Compound, Space group, Case, measured, Method, Volume per atom [Å³/atom]
Rb2InScSe4, I-42m, -, -, PET-OMat-S (machine-learned potential), 32
zinc-blende ZnS, "F-43m, cubic", -0.8% uniaxial deformation along [001], unstrained ZnS (F-43m): volume 19.84 Å³/atom (diffraction), GGA-PBEsol, 19
MgTiO3, "Pm-3m, cubic", -, MgTiO3 (R-3): volume 10.26 Å³/atom (diffraction), rigid-ion Morse (force field), 11
ZnNi3O4, "R-3m, rhombohedral", -, -, rigid-ion Morse (force field), 9
AlTaO4, "C2/c, monoclinic", ε_biax = +2.25% in the (001) plane, unstrained AlTaO4 (C2/m): volume 11.73 Å³/atom (diffraction), GGA-PBEsol, 10
In3GaSbP3, R3m, -, -, PET-OMAD-S (machine-learned potential), 26
rock-salt SnAs, Fm-3m, -, -, GGA-PBEsol, 23
monoclinic ZrMo2O8, "C2/c, monoclinic", ε_biax = +1.5% in the (010) plane, unstrained ZrMo2O8 (C2/c): volume 13.00 Å³/atom (diffraction), GGA-PBE, 14
TiNbGe2, R-3m, -, -, GGA-PBE, 18
LuNbS4, "I-4m2, tetragonal", -, -, MACE-MPA-0 (machine-learned potential), 25
NbIr3, Pm-3m, at 7.5 GPa, NbIr3 (Pm-3m) at ambient pressure: volume 14.75 Å³/atom (diffraction), RPBE, 15
Fe2CoNi, "P4/mmm, tetragonal", ε_biax = -2% in the (001) plane, -, GGA-PBEsol, 11
WMo3SeTe7, P3m1, -0.75% biaxial strain in the (0001) plane, -, r²SCAN+rVV10, 25
Mn2PtPd5, "P4/mmm, tetragonal", -, -, r²SCAN, 15
PtPdGeSi, "Pm, monoclinic", -, -, GGA-PBEsol, 15
CaTiO3, "R3m, rhombohedral", -, CaTiO3 (Pnma): volume 11.18 Å³/atom (diffraction), r²SCAN, 12
Al2B3N5, Cm, -, -, GGA-PBE, 9
macedonite (PbTiO3), -, +1.5% uniaxial deformation along [001], "unstrained PbTiO3 (P4mm): volume 12.66 Å³/atom (90 K, diffraction)", GGA-PBEsol, 13
Ga3AlN3P, "Cm, monoclinic", -, -, GGA-PBEsol, 13
CuPt-type In0.5Ga0.5As, -, -, -, GGA-PBEsol, 25
rutile MgF2, P42/mnm, +3% biaxial strain in the (001) plane, unstrained MgF2 (P42/mnm): volume 10.88 Å³/atom (diffraction), LDA, 11
Pd2Si, "Pnma, orthorhombic", -, Pd2Si (P-62m): volume 13.94 Å³/atom (diffraction), GGA-PBEsol, 14
WP, P-6m2, +3% biaxial strain in the (0001) plane, unstrained WP (Pnma): volume 14.39 Å³/atom (diffraction), PET-OMat-S (machine-learned potential), 15
CSi2, Imm2, -, -, GFN1-xTB (tight binding), 14
GeTiO4, F-43m, -, -, rigid-ion Morse (force field), 22
CeRu2Si2, "I4/mmm, tetragonal", -2% uniaxial deformation along [100], unstrained CeRu2Si2 (I4/mmm): volume 17.15 Å³/atom (diffraction), GGA-PBEsol, 16
fcc Ti, -, -, Ti (P63/mmc): volume 17.66 Å³/atom (diffraction), RPBE, 18
IrMn, "P4/mmm, tetragonal", ε_biax = +1.2% in the (001) plane, unstrained IrMn (P4/mmm): volume 13.53 Å³/atom (diffraction), GGA-PBEsol, 13
Y3ScCu4, Im-3m, +1% biaxial strain in the (111) plane, -, GGA-PBEsol, 19
ordered Si0.5Ge0.5, "P-3m1, trigonal", -, -, BLYP, 23
AgCuCoSn, "F-43m, cubic", -, -, GGA-PBEsol, 15
Ru7Ni, "P4/mmm, tetragonal", -, -, PET-OMat-S (machine-learned potential), 14